Simulation summary

DD-r2SCANH gives CsIrTe2 in R-3m a computed smallest direct gap of 1.643 eV.
DD-RSH-CAM gives LiCaScF6 in P3 a computed smallest direct gap of 13.38 eV.
r2SCAN meta-GGA predicts that KNa2POS3 in Cm has a computed smallest direct gap of 3.627 eV.
HSE06 hybrid DFT predicts that barium sulfide (BaS) in P63/mmc has a computed smallest direct gap of 3.187 eV. Experimentally, BaS (NaCl type, Fm-3m) has a smallest direct gap of 3.94 eV (single crystal, 2 K, direct gap at X point).
HSE06 hybrid DFT predicts that chalcopyrite-type CuPN2 has a computed smallest direct gap of 3.687 eV.
HSE06 hybrid DFT gives FeSi-type ruthenium monosilicide in P213 (+1.5% isotropic strain within the (001) plane) a computed smallest direct gap of 0.880 eV, an energy relative to the unstrained cell of 6.095 meV/atom and a mean in-plane stress, positive in tension of 5.120 GPa. Experiment gives unstrained RuSi (P213) a band gap of 0.31 eV (activated resistivity).
HSE06 hybrid DFT gives Sc3In2Al2N7 in R-3m (-2% biaxial strain in the (0001) plane) a computed smallest direct gap of 2.155 eV, an energy relative to the unstrained cell of 14.85 meV/atom and a mean in-plane stress, positive in tension of -11.45 GPa.
GW (G0W0 from PBE) gives Ca4AsP11 in P1 (-2% isotropic strain within the (100) plane) a computed smallest direct gap of 1.954 eV.